Simulation summary

According to DFT (PBEsol), GeSi₁₁ (Cm, monoclinic) (under biaxial strain of +3.6% in the (001) plane, other dimensions fixed) has a hole conductivity effective mass (directional harmonic mean) of 0.185 m_e. According to PET-OMat-S (machine-learned potential), Cu₃Mo (P6̄m2, hexagonal) has a mean atomic volume of 13.1 A^3/atom. According to DFT (PBE), Ni2SeO (P4/mmm) (at 2.5 GPa) (remark: doubtful) has a magnetic moment of 0.30 Bohr magnetons per atom. According to MACE-MPA-0 (machine-learned potential), Al₂MoTi (Pmmm, orthorhombic) has a Hill-averaged shear modulus GH of 50.91 GPa, a VRH Young's modulus of 139.3 GPa, a νH of 0.368, a vL (polycrystal) of 6.783 km s⁻¹, an aggregate shear-wave velocity VS of 3.100 km s⁻¹ and a Debye temperature from elastic wave velocities of 417.2 K. According to DFT (PBE), Ti2CS (P63/mmc) (at 8 GPa) has a mean atomic volume of 12.0 A^3/atom. Experiment gives Ti2CS (P63/mmc) at ambient pressure a volume of 12.49 Å³/atom (diffraction). At the DFT-LDA level, CsPt2S3 (R-3m) (remark: doubtful: it includes the strain energy of another functional's geometry) shows an enthalpy of formation of -0.81 eV per atom. At the DFT (PBE) level, Sn₄FeZrDy (Cmcm, orthorhombic) shows an a of 4.235 angstrom, a b of 35.43 angstrom and a c of 4.272 angstrom. At the HSE06@PBE level, InGa3Al2N6 (P3m1) (-2.25% biaxial strain in the (0001) plane) shows a calculated VBM–CBM gap of 2.09 eV. According to GW (G0W0@PBE), ordered Sc₀.₂₅Al₀.₇₅N (Pm, monoclinic) has a calculated VBM–CBM gap of 4.72 eV. According to DFT (PBEsol), NiPtSi₂ (P4mm, tetragonal) has a ρ_calc of 9.953 g/cc, an average nearest-neighbor distance of 2.350 angstrom, an a of 3.266 angstrom, a c of 4.847 angstrom and an average Pt-site bond length (10 nearest neighbors) of 2.608 angstrom. According to rev-vdW-DF2, ordered SnSe₀.₅Te₁.₅ (P3m1, trigonal) has a DOS within ~0.2 eV of EF of 0.567 states/eV per atom. According to DFT (PBEsol), TaHfC₂ (R3̄m, rhombohedral) has a mean atomic volume of 11.6 A^3/atom.